DFT results

vdW-DF-cx gives a neutral thallium antisite on the sulfur site in RbTlS (C2/m) (36-atom cell) a calculated widest gap near the Fermi level of 0.734 eV and a calculated gap between filled and empty levels of 0.151 eV.

revM06 gives Ti substituting for Ga (site 1 of 3) in Ga7AlAs8 (Fmm2) (1 in 21) a calculated widest gap near the Fermi level of 3.304 eV, a calculated gap between filled and empty levels of 3.304 eV, a net spin moment of the cell of 1 μB and a largest spin moment on one atom of 0.930 μB.

hybrid DFT (HSE06) predicts that P substituting for Bi in Bi2Se3O10 (C2/c) (1 in 4) has a calculated widest gap near the Fermi level of 4.611 eV and a calculated gap between filled and empty levels of 4.611 eV.

MS2 gives a neutral N interstitial in Sc2In3AlN6 (Cm) (24-atom cell) a calculated widest gap near the Fermi level of 0.435 eV and a calculated gap between filled and empty levels of 0.435 eV.

DFT (PBEsol) gives a neutral Na vacancy (site 1 of 2) in Na2TlBiI6 (R3) (30-atom cell) (remark: doubtful: the moment doesn't fit the electron count, so bands are partly filled on this k-mesh) a calculated widest gap near the Fermi level of 1.725 eV and a calculated gap between filled and empty levels of 0.000 eV.

B3PW91 gives Fe substituting for Sn in Sr2SnO4 (P42/ncm) (1 in 4) a calculated widest gap near the Fermi level of 1.980 eV, a calculated gap between filled and empty levels of 1.980 eV, a net spin moment of the cell of 4 μB and a largest spin moment on one atom of 3.479 μB. When undoped Sr2SnO4 (Cmce) is measured, the optical gap is 4.6 eV (roughly, at an unstated temperature, by optical absorption).

hybrid DFT (HSE06) predicts that a neutral Se vacancy (site 2 of 3) in ZnGa2SSe3 (P1) (35-atom cell) has a calculated widest gap near the Fermi level of 2.570 eV and a calculated gap between filled and empty levels of 2.570 eV.

hybrid DFT (HSE06) gives In2Ga2PAs3 (Pm) a calculated widest gap near the Fermi level of 0.885 eV and a calculated gap between filled and empty levels of 0.885 eV.